crystal	symmetry	method	mean atomic volume [Å^3/atom]	experiment
magnesium zinc indium sulfide Mg11Zn4InS16	I4/mmm, #139	DFT (r2SCAN)	18	-
β-GaS	P63/mmc	r2SCAN+rVV10	22	volume = 21.57 Å³/atom (diffraction)
Ba2LuBO2N2	P4/mmm, #123	DFT (r2SCAN)	17	-
beryllium boride BeB2	Cmcm, #63	DFT (r2SCAN)	8	-
Cm3TaO7	C222_1, #20	DFT (r2SCAN)	14	-
Ca2MgIn2As2Te2	P6_3/mmc, #194	r2SCAN+rVV10	27	-
copper nickel aluminum sulfide Cu2NiAlS4	I-4, #82	DFT (r2SCAN)	18	-
Ti2CS2	P-3m1, #164	DFT (r2SCAN)	16	-